## LiAgGa2S4 (I-42m), +2.4% biaxial strain in the (001) plane
WC results
remark: without LO-TO splitting
top zone-centre optical mode: 403 cm⁻¹

## CaH2 (P42/mnm)
DFT-LDA results
ΔE relative to Pnma: 185.9 meV atom⁻¹

## ordered Hf0.75Zr0.25C (Pmmm)
GGA-PBEsol results
bulk modulus B0: 250 GPa

## YVOSe2 (C2/m), at 2.5 GPa
GGA-PBEsol results
remark: without LO-TO splitting
top zone-centre optical mode: 481 cm⁻¹

## PbMgAsP (I212121)
WC results
remark: doubtful: it includes the strain energy of another functional's geometry
formation energy: -0.11 eV per atom

## PdPtTiMg (F-43m)
r²SCAN results
lattice parameter a: 6.293 Å
crystal density: 9.962 g/cc
average nearest-neighbor distance ⟨dNN⟩: 2.725 Å

## MgRh2In (R-3m)
r²SCAN+rVV10 results
electronic density of states near the Fermi level (within about 0.4 eV): 0.337 states/eV per atom

## ZrS2 (R-3m), -2% biaxial strain in the (0001) plane
MACE-MPA-0+D3(BJ) (machine-learned potential) results
volume: 21.8 A^3/atom

## orthorhombic BaSi2 (Pnma), +0.8% biaxial strain in the (010) plane
GGA-PBEsol results
remark: doubtful
orientationally averaged electronic relative permittivity εr,∞: 13.74
orientationally averaged refractive index in the long-wavelength limit: 3.707

## AlZnCuIr (I-4m2)
GGA-PBEsol results
θD from elastic constants: 340.8 K

## Sr2SBr2 (C2/m)
r²SCAN+rVV10 results
computed Eg: 3.97 eV

## anatase TiO2 (I41/amd)
GGA-PBEsol results
wavenumber of the lowest-lying optical phonon at the Brillouin zone centre (negative if imaginary): 139.7 cm⁻¹
mean phonon thermal conductivity κph at a temperature of 300 K: 9.430 W/m-K
lattice contribution to the thermal conductivity normal to the c axis at 300 K: 11.30 W/m-K
lattice contribution to the c-axis thermal conductivity at 300 K: 5.694 W/m-K
lattice thermal conductivity (κxx + κyy + κzz)/3 at 300 K with one isotope per element: 9.458 W/m-K
measured: TiO2 (I41/amd): thermal conductivity 13.9 W/(m K) (film, 345 nm, in the basal plane, 295 K, beam-offset time-domain thermoreflectance), thermal conductivity 4.3 W/(m K) (film, 345 nm, along c, 295 K, time-domain thermoreflectance); TiO2 (anatase, I41/amd): thermal conductivity 5.7 W/(m K) (300 nm polycrystalline sputtered film, through-thickness, electrical conductivity below 3 S/m, pulsed light heating thermoreflectance)

## RuWTa2 (F-43m)
GGA-PBEsol results
elastic stiffness coefficient c44: 103.7 GPa
Voigt-Reuss-Hill Poisson ratio ν_VRH: 0.314
longitudinal acoustic velocity (polycrystalline average): 4.996 km/s
polycrystalline shear wave velocity: 2.600 km/s
θD from elastic constants: 344.3 K

## Ga2S3 (Imm2)
PET-OMAD-S (machine-learned potential) results
G_Hill: 20.71 GPa
Hill-averaged Young's modulus: 50.67 GPa
Voigt-Reuss-Hill Poisson ratio ν_VRH: 0.224
longitudinal acoustic velocity (polycrystalline average): 3.976 km/s
polycrystalline shear wave velocity: 2.373 km/s
θD from elastic constants: 282.2 K

## MgCd3S4 (P3m1), -1.5% uniaxial strain along [0001]
GGA-PBEsol results
wavenumber of the lowest-lying optical phonon at the Brillouin zone centre (negative if imaginary): 34.70 cm⁻¹
orientationally averaged electronic relative permittivity εr,∞: 5.615
orientationally averaged refractive index in the long-wavelength limit: 2.370
birefringence (ne − no): -0.013

## Bi2Na2O2SSe (P4mm), +0.75% uniaxial deformation along [001]
HSE results
computed direct gap Eg,dir: 2.102 eV